DFT results

Task: estimate the DFT (r2SCAN) result for the point defect Vac_Sr^{0} (next to 12 Sr) in rhombohedral ordered Sr0.375Ca0.625 (R-3m, no. 166) (32-atom simulation cell, Ca-rich chemical potentials).
Answer: energy of formation 1.06 eV

Q: What does DFT (r2SCAN) give for monoclinic intermetallic LaIn3Bi2 (C2/c, no. 15)?
A: The unit-cell parameter a is 6.838 Å, the cell length b is 11.06 Å, the lattice parameter c is 9.357 Å, the crystallographic density Dx is 8.467 g/cm3, the nearest-neighbor distance averaged over all atoms is 3.196 Å and the conventional-cell β is 92.15 deg.

Q: What does DFT-PBEsol give for a (001)-oriented orthorhombic intermetallic CaNiGa2 surface (Cmcm, no. 63) (17.2 Å thick)?
A: The WF is 4.15 eV.

Q: What does DFT-PBEsol give for MnAg4Pt4 (Cm)?
A: The electronic density of states near the Fermi level (within about 0.4 eV) is 0.551 states/eV per atom, the spin polarisation of the electronic states near the Fermi level is 8.36 %, the maximum atom-resolved spin moment is 3.813 μB and the E_mix (ref. MnPt8 and MnAg8, both I4/mmm) is 2.709 meV atom⁻¹.

Task: estimate the DFT-PBEsol result for the (100) surface of Pu2Pd2In (P4/mbm) (11.1 Å film) (remark: not the ground state).
Answer: electronic density of states near the Fermi level (within about 0.2 eV) 3.587 states/eV per atom, spin polarisation of the electronic states near the Fermi level 82.64 % and maximum atom-resolved spin moment 5.134 μB

Task: estimate the hybrid DFT (HSE06) result for monoclinic Pb3S2Se (P21/m, no. 11).
Answer: atomic volume 27.6 Å3/atom

Q: What does PBE0-1/3+SOC give for the point defect Te_Se^{0} (site 2 of 5) in monoclinic ordered CdSe0.625Te0.375 (Pm, no. 6) (32-atom host supercell)?
A: The theoretical largest gap near EF is 2.196 eV and the theoretical E_LUMO − E_HOMO is 2.196 eV.

Task: estimate the BEEF-vdW result for the point defect W_Cu (4-fold site) in paramelaconite (Cu4O3) (site fraction 1/16) (remark: doubtful: it includes the strain energy of another functional's geometry).
Answer: substitution energy E_sub -0.91 eV

Q: What does r2SCAN+D3(BJ)-ATM give for cubic ordered Mg0.75Cd0.25Se (P-43m, no. 215)?
A: The atomic volume is 26.6 Å3/atom.

Task: estimate the DFT-PBEsol result for Sc2GeS (R-3m).
Answer: elastic modulus C13 67.90 GPa, elastic modulus C33 148.0 GPa, elastic modulus C44 77.89 GPa, Voigt-Reuss-Hill Poisson ratio ν_VRH 0.299, polycrystalline longitudinal sound velocity 5.799 km s⁻¹ and shear sound speed (polycrystalline) 3.107 km s⁻¹

Task: estimate the DFT (r2SCAN) result for the point defect Sn_Ga in tetragonal intermetallic ZrGaAl2 (I4/mmm, no. 139) (site fraction 1/9).
Answer: electronic density of states near the Fermi level (within about 0.4 eV) 0.290 states/eV per atom

Task: estimate the HSE06+D3(BJ) result for an ultrathin sheet of monoclinic Sc2Sb2Se3Te3 (Cm, no. 8) (2L) (remark: doubtful).
Answer: ionization energy 4.35 eV

Q: What does hybrid DFT (HSE06) give for the point defect Cu_i^{0} in rhombohedral zinc tin oxide (ZnSnO3) (R32, no. 155) (40-atom host supercell) (remark: doubtful)?
A: The theoretical largest gap near EF is 1.184 eV.
In experiments on undoped ZnSnO3 (R-3), the band gap is 3.7 eV (powder, optical absorption).

Q: What does DFT (r2SCAN) give for the point defect Pb_Si (next to 2 Ge and 2 Si) in orthorhombic ordered Si0.5Ge0.25Sn0.25 (I212121, no. 24) (site fraction 1/16)?
A: The substitution energy E_sub is 0.62 eV.

Task: estimate the DFT-PBEsol result for the (010) facet of orthorhombic tantalum tungsten silicide (TaWSi) (Ima2, no. 46) (6.0 Å thick).
Answer: WF 4.19 eV

Q: What does r2SCAN+SOC give for the (11-20) surface of ZrCuAl (P-6m2) (4.2 Å film)?
A: The WF is 4.20 eV.